Within PBE0@PBE, a neutral missing Zr atom ($\mathrm{V_{Zr}}$) in anatase-type zirconium oxide (supercell of 30 atoms) is found to have a calculated largest gap near E$_F$ of 3.564 eV, a calculated highest occupied to lowest unoccupied eigenvalue gap of 2.583 eV, a net spin magnetic moment per cell of 4 μ_B and a maximum local spin moment of 0.379 μ_B. As measured, undoped ZrO2 (phase not stated) has a band gap of 5.6 eV (nominal reported gap).

A neutral In antisite on the Ga site ($\mathrm{In_{Ga}}$) in Al$_3$Ga$_2$In$_2$P$_7$ (I$\bar{4}$m2) (supercell of 28 atoms) was studied in SCAN, where its calculated largest gap near E$_F$ equals 1.857 eV and its calculated highest occupied to lowest unoccupied eigenvalue gap equals 1.857 eV.

Within HSE06, h-MgO (P63/mmc) is found to have a calculated largest gap near E$_F$ of 4.869 eV and a calculated highest occupied to lowest unoccupied eigenvalue gap of 4.869 eV. Experimentally, MgO (Fm-3m) has a band gap of 7.8 eV.

benitoite-type TiBaSi$_3$O$_9$ was studied in PBE, where its calculated largest gap near E$_F$ equals 3.145 eV and its calculated highest occupied to lowest unoccupied eigenvalue gap equals 3.145 eV.